We ran SevenNet-0 (machine-learned potential) on NbMoN2 (P-6m2) (-2% biaxial strain in the (0001) plane) and found that its volume is 10.5 Å³ per atom.
When monoclinic SnGe7Si4 (Cm, no. 8) is calculated with revPBE (remark: doubtful: it includes the strain energy of another functional's geometry), the energy of formation is 0.08 eV per atom.
We ran PET-OMAD-S (machine-learned potential) on tetragonal CoIn3 (P42/mnm, no. 136) (-1.5% (001) biaxial strain) and found that its energy relative to the unstrained cell is 3.391 meV/atom and its mean in-plane stress, positive in tension is -1.824 GPa.
We ran MACE-MPA-0 (machine-learned potential) on zinc blende GaAs (F-43m, no. 216) and found that its shear modulus (Hill average) is 33.21 GPa, its Young's modulus (Hill average) is 85.07 GPa, its elastic constant C11 is 91.99 GPa, its elastic constant C12 is 50.91 GPa, its elastic constant C44 is 45.84 GPa and its Poisson's ratio (Hill average) is 0.281. In experiments on it, the shear modulus is 46.6 GPa, the Young's modulus is 118 GPa, the C11 is 119 GPa (zincblende, 300 K, recommended value), the C12 is 53.72 GPa (zincblende, single crystal, 298 K, adiabatic), the C44 is 59.44 GPa (single crystal, 300 K) and the Poisson's ratio is 0.29 (sphalerite).
When Ca2NiWO6 (P21/c) is calculated with DFT-r2SCAN, the net moment is 0.20 μB per atom.
When trigonal ordered SnS0.5Se1.5 (P-3m1, no. 164) (uniaxially strained by -2% along [1-100]) is calculated with PBE+D3(BJ), the mean transverse strain is 0.633 %.
We ran DFT-r2SCAN on orthorhombic Pb2HfSnO6 (Pmm2, no. 25) (+2% (010) biaxial strain) and found that its energy relative to the unstrained cell is 8.371 meV/atom and its mean in-plane stress, positive in tension is 4.895 GPa.
When trigonal ScBN2 (P3m1, no. 156) (at 5 GPa) is calculated with DFT-PBEsol, the elastic constant C44 is -133.4 GPa.
When Ag (C2/m) is calculated with DFT-PBE, the density is 10.05 g/cm³, the mean distance to the nearest neighbour is 2.906 Å, the lattice constant a is 4.117 Å, the lattice constant b is 4.166 Å, the lattice constant c is 2.906 Å and the β of the conventional cell is 134.3 °. Measurements on Ag (Fm-3m) find a density of 10490 kg/m³ (>99% pure).
When ScGaP (P-62m) is calculated with PET-OMat-S (machine-learned potential) (remark: without LO-TO splitting), the top optical phonon is 262 cm⁻¹.
We ran DFT-PBEsol on NiAs-type TiSb (P63/mmc) (+3% uniaxial strain along [0001]) and found that its volume is 21.4 Å³ per atom. Experiment gives unstrained TiSb (P63/mmc) a volume of 22.91 Å³/atom (diffraction).
We ran CHGNet 0.3.0 (machine-learned potential) on trigonal Si2CGe (P3m1, no. 156) (uniaxially strained by -1.5% along [0001]) (remark: doubtful: it relaxed to a cell whose proportions differ from the given one's by over 8%) and found that its volume is 14.5 Å³ per atom.
We ran DFT-PBE on fcc Au and found that its elastic constant C44 is 28.67 GPa, its Poisson's ratio (Hill average) is 0.432, its longitudinal speed of sound in a polycrystal is 3.040 km/s, its transverse speed of sound in a polycrystal is 1.050 km/s and its elastic Debye temperature is 135.3 K. When it is measured, the C44 is 42 GPa (fcc), the Poisson's ratio is 0.42 (hard drawn), the longitudinal speed of sound is 3200 m/s (298 K, approximate typical value), the transverse speed of sound is 1200 m/s (293 K, hard drawn) and the Debye temperature is 165 K (fcc).
When a sheet of SbI3 (-0.8% biaxial strain in its plane) is calculated with HSE06@PBE, the ionization potential is 6.52 eV.
We ran PET-OMat-S (machine-learned potential) on Nb4V2C3N3 (P3m1) and found that its lowest optical phonon at the zone centre (negative if imaginary) is 66.49 cm⁻¹.
When tetragonal Y2CuO4 (I4/mmm, no. 139) (keeping the Pr2CuO4 lattice) is calculated with DFT-PBEsol (remark: doubtful), the density of states within about 0.2 eV of the Fermi level is 0.104 states/eV per atom.
We ran DFT (LDA) on cubic MnZn (Pm-3m, no. 221) (remark: not the ground state) and found that its density of states within about 0.2 eV of the Fermi level is 0.585 states/eV per atom, its mean Fermi velocity is 2.497 10⁵ m/s, its spin polarisation near the Fermi level is -51.95 % and its largest spin moment on one atom is 2.758 μB. When Mn0.50Zn0.50 (alloy, β1, CsCl type, Pm-3m) is measured, the ordered moment is 3.4 μB (for Mn, canted, total Mn moment, neutron diffraction).
When a sheet of SnSSe is calculated with WC (remark: doubtful), the ionization potential is 5.63 eV.
When trigonal ZrMo3C2N2 (P-3m1, no. 164) (+1% (11-20) biaxial strain) is calculated with DFT (LDA), the density of states within about 0.2 eV of the Fermi level is 0.382 states/eV per atom.
We ran DFT-PBEsol on cubic NiMg (Pm-3m, no. 221) and found that its bulk modulus is 98 GPa.
When rhombohedral Co3NiGe4 (R3, no. 146) (-1.6% (0001) biaxial strain) is calculated with DFT-r2SCAN (remark: doubtful: the k-mesh, or the interpolation on it, may be too coarse), the density of states within about 0.2 eV of the Fermi level is 0.419 states/eV per atom.
We ran r²SCAN0 on orthorhombic MgSeO4 (Cmcm, no. 63) and found that its calculated band gap is 6.21 eV.
We ran PBE+D3(BJ) on monoclinic VTi2S2Se4 (C2/m, no. 12) and found that its mean distance from the Ti site to its 6 nearest neighbours is 2.507 Å.
When monoclinic MnFeGe2 (P21, no. 4) (uniaxially strained by -0.8% along [100]) is calculated with DFT-PBE, the net moment is 0.78 μB per atom.
We ran SevenNet-0 (machine-learned potential) on trigonal Zn6Se5Te (P3m1, no. 156) and found that its energy of formation is -0.67 eV per atom.
When In3AlN4 (Cm) is calculated with TPSS, the calculated band gap is 0.24 eV.
We ran GW (G0W0@PBE) on hexagonal TiSiC2 (P63mc, no. 186) and found that its calculated smallest direct gap is 1.734 eV.
We ran DFT (LDA) on Ti2PdPt (Pmm2) and found that its density of states within about 0.2 eV of the Fermi level is 1.102 states/eV per atom and its mean Fermi velocity is 3.128 10⁵ m/s.
We ran GW (G0W0@PBE) on wurtzite AlAs (P63mc) and found that its calculated smallest direct gap is 2.480 eV. Experimentally, AlAs (F-43m) has a smallest direct gap of 3.13 eV (Gamma-Gamma).
When trigonal GaAl5Sb6 (P3m1, no. 156) is calculated with HSE06@PBE, the calculated smallest direct gap is 1.153 eV.
We ran DFT-PBEsol on ZnTa2O6 (C2/m) (at 10 GPa) and found that its longest distance from Zn to its first shell of neighbours is 1.887 Å and its change in volume is -7.006 %.
We ran PBE+D3(BJ) on monoclinic AlCl3 (C2/m, no. 12) (+1.5% (001) biaxial strain) and found that its volume is 23.1 Å³ per atom. In the lab, unstrained AlCl3 (C2/m) shows a volume of 22.09 Å³/atom (diffraction).